DFT results

1. Cu2CdSiS4 (Pmc2_1): HSE06 volume 19 A^3/atom [experiment: Cu2CdSiS4 (Pmn21): volume 19.24 Å³/atom (diffraction)]